DFT results

CsScSe2 [#166] by r²SCAN => hole mass (harmonic mean over directions) 0.429 m_e
Zr2PdAu3Al2 [#156] by LDA => calculated band gap 0.00 eV
Pb7SnS8 [Fm-3m] by r2SCAN0 => calculated band gap 1.12 eV
AgBGeO4 [I-4] by GGA-PBEsol => electron effective mass 0.39 m_e
CuInSb [#69] by MACE-MPA-0 (machine-learned potential) => bulk modulus 62 GPa
Cd4MnSeTe4 [R3m] by PET-OMat-S (machine-learned potential) (remark: not the ground state) => bulk modulus 37 GPa
BeZn4Se5 [#82] by MACE-MPA-0 (machine-learned potential) => shear modulus (Hill average) 29.56 GPa, Young's modulus (Hill average) 76.45 GPa, elastic constant C11 94.65 GPa, elastic constant C12 41.30 GPa, elastic constant C13 49.25 GPa, elastic constant C33 85.75 GPa
BaAgZn2Ga [#44] by r²SCAN (remark: without LO-TO splitting) => highest zone-center phonon 170 cm-1
Fe6Ir2RhAu3 [#12] by r²SCAN => volume 14.1 Å³/atom
Si3Ge2Sn [#44] by revTPSS (remark: doubtful: the gap is so narrow that the bands may be inverted) => hole mass (harmonic mean over directions) 0.135 m_e
CdCN2 [R-3m] by LDA => volume 12.6 Å³/atom [measured: volume = 13.10 Å³/atom (diffraction)]
Ca3GeO [#74], (001)-plane biaxial strain: +2.25%, cell clamped out of plane by GGA-PBEsol => energy relative to the unstrained cell 9.513 meV/atom, mean in-plane stress, positive in tension 3.152 GPa
BaNi3 [R-3m], -2% uniaxial strain along [0001] by r2SCAN+rVV10 => density of states within about 0.2 eV of the Fermi level 0.781 states/eV per atom, mean Fermi velocity 3.211 10⁵ m/s, energy relative to the unstrained cell 3.034 meV/atom, uniaxial stress, positive in tension -2.627 GPa
CuGeAsSe [#160] by TM => volume 21.3 Å³/atom
SnPb6Si [P3m1] by PET-OMat-S (machine-learned potential) => formation energy 0.32 eV/atom
ordered Ga0.5Al2.5N2P [#156] by WC (remark: doubtful: it includes the strain energy of another functional's geometry) => formation energy -0.85 eV/atom
NbSn2PtSe8 [#10], keeping the NbSn2PtS8 lattice by LDA => density of states within about 0.4 eV of the Fermi level 0.426 states/eV per atom
SrAu2In [#166] by GGA-PBEsol => formation energy -0.55 eV/atom
ZnIn2S2Se2 [#1], 8 GPa by HSE => calculated smallest direct gap 2.263 eV
wurtzite indium antimonide, biaxial ε_∥ = -3%, (0001) plane by GGA-PBEsol (remark: without LO-TO splitting) => highest zone-center phonon 186 cm-1 [measured: unstrained InSb (zincblende, F-43m): highest zone-centre phonon = 179.6 cm⁻¹ (300 K, polarized micro-Raman)]
La3N2 [#166] by HSE06+D3(BJ) => bulk modulus 65 GPa
YCuW2O8 [#2] by DSH => calculated smallest direct gap 3.512 eV
AgTl2TaO4 [#8], keeping the KTl2TaO4 lattice by SevenNet-l3i5 (machine-learned potential) (remark: without LO-TO splitting) => highest zone-center phonon 764 cm-1
Sr2Au2NiO2Se2 [#139] by GGA-PBEsol (remark: without LO-TO splitting) => highest zone-center phonon 419 cm-1
Zr2Se [#129] by r²SCAN => volume 21.6 Å³/atom [measured: Zr2Se (Pnnm): volume = 19.91 Å³/atom (diffraction)]
ZrAuBr6 [#2] by r2SCAN+D3(BJ) => volume 29.6 Å³/atom
ordered Sn0.4Ge0.2Si0.4 [#166] by r2SCAN+SOC => density of states within about 0.2 eV of the Fermi level 0.096 states/eV per atom
ordered Hf0.25Ti0.75N [#221] by r²SCAN => formation energy -1.91 eV/atom
Mg2LiInSe4 [#8] by r²SCAN => lattice constant a 15.46 Å, lattice constant b 4.212 Å, lattice constant c 7.325 Å, density 3.837 g/cm³, mean distance to the nearest neighbour 2.548 Å, β of the conventional cell 118.0 °
CsIn2 [Imma] by LDA => density of states within about 0.2 eV of the Fermi level 0.767 states/eV per atom
Cd3HgZn2Te6 [P3m1] by r²SCAN (remark: without LO-TO splitting) => highest zone-center phonon 187 cm-1
Pt5Ag [P4/mmm] by GGA-PBEsol => density of states within about 0.2 eV of the Fermi level 1.422 states/eV per atom